Ba2MgGa3 (P6/mmm)
functional: r²SCAN
cell volume per atom: 31.3 Å³ per atom

CaSeO2 (P1)
functional: optB86b-vdW
cell volume per atom: 16.2 Å³ per atom

Li5InO4 (I-42m)
functional: r2SCAN+rVV10
magnetic moment: 0.00 μ_B/atom

WReSb (F-43m)
functional: r²SCAN
volumetric mass density: 14.00 g cm⁻³
decomposition energy (negative if stable): 319 meV atom⁻¹
cohesive energy of the solid: 5.71 eV atom⁻¹
density of states at the Fermi energy: 0.13 per eV per atom

Zn2NBr (Pna2_1)
functional: r2SCAN+rVV10
lowest principal piezoelectric d coefficient (E ∥ polar axis): -3.6 pC/N
maximum shear-mode piezoelectric charge coefficient: 12.5 pC/N
maximum thickness-shear mode (TSM) coupling k²: 1.9 %

CuBe3BS5 (C222_1)
functional: r²SCAN
magnetic moment: 0.00 μ_B/atom

SrPb2F6 (Immm)
functional: HSE
ΔHf: -2.96 eV atom⁻¹

CdPO3 (P-31m)
functional: r²SCAN
DOS effective mass of electrons mde: 0.44 m₀
minimum directional electron effective mass: 0.35 m₀
electron effective mass in the heaviest direction: 0.75 m₀
splitting between the lowest and next conduction bands at the conduction band minimum: 5.00 eV
valence-band DOS effective mass: 9.70 m₀
smallest principal effective mass of holes: 1.59 m₀

SrNi2As2 (I4/mmm)
functional: r2SCAN, for the best-conducting or the mean polarisation
remark: above a zero of ε1 at 1.76 eV that is too damped to count
first plasmon energy Ep (best-conducting or mean polarisation): 15.60 eV

HgScGaI6 (P312)
functional: HSE
calculated minimum direct band gap: 1.61 eV

Sc3Mg (Pm-3m)
functional: r²SCAN
ΔHf: 0.04 eV atom⁻¹

CsYCdSe3 (Cmcm)
functional: DD-r2SCANH with spin-orbit coupling
calculated bandgap energy: 3.69 eV
experiment: optical gap 2.54 eV (for light along the 11.1 Å axis, at an unstated temperature, by optical absorption, on a single crystal)